First-principles data

When C4H6N4O3S2 (P-1) is measured, the volume is 10.81 Å³/atom (100 K, diffraction). We ran SevenNet-l3i5+D3(BJ) (machine-learned potential) on C4H6N4O3S2 (P-1) and found that its volume per atom is 10.7 A^3/atom.